Simulation summary

With BLYP, we obtain for Ni<sub>2</sub>CoPd in F-43m, #216 a magnetic moment of 0.85 Bohr magnetons per atom.
With DFT-PBEsol, we obtain for Bi<sub>4</sub>NiCr<sub>3</sub> in P-3m1, #164 a magnetic moment of 1.27 Bohr magnetons per atom.
With PBE+U, we obtain for V<sub>3</sub>YB<sub>4</sub>O<sub>12</sub> in R32, #155 a magnetic moment of 0.10 Bohr magnetons per atom.
Calculations on NiPtPdMn in Pmmm, #47 with LAK yield a magnetic moment of 1.36 Bohr magnetons per atom.
With DFT-r2SCAN, we obtain for L12 Pd<sub>3</sub>Fe in Pm-3m, #221 a magnetic moment of 1.10 Bohr magnetons per atom. Experiment gives it a saturation moment per atom of 1.09 μB (experimental moment per formula unit).
Calculations on MoNb<sub>3</sub>O<sub>8</sub> in Cmmm, #65 ((100) in-plane biaxial strain of -1%) with DFT-r2SCAN yield a magnetic moment of 0.22 Bohr magnetons per atom.
Calculations on TiFe<sub>2</sub>BaO<sub>6</sub> in R3, #146 (uniaxial [0001] strain of +2%) with DFT-r2SCAN yield a magnetic moment of 0.00 Bohr magnetons per atom.
With DFT-PBEsol, we obtain for Ni<sub>2</sub>CoFeB<sub>2</sub> in Fmm2, #42 a magnetic moment of 0.50 Bohr magnetons per atom.
Calculations on LaGdO2Se in P3m1 with DFT-PBE yield a magnetic moment of 1.40 Bohr magnetons per atom.
With revPBE, we obtain for SnCuF<sub>6</sub> in R-3, #148 a magnetic moment of 0.12 Bohr magnetons per atom.
Calculations on a nanosheet of SnVS<sub>4</sub> (under an in-plane biaxial strain of -0.75%) with DFT-PBE yield a magnetic moment of 0.13 Bohr magnetons per atom.
With DFT-PBE, we obtain for CoCdO<sub>2</sub> in P-4m2, #115 (uniaxial [110] strain of -1%) a magnetic moment of 0.00 Bohr magnetons per atom.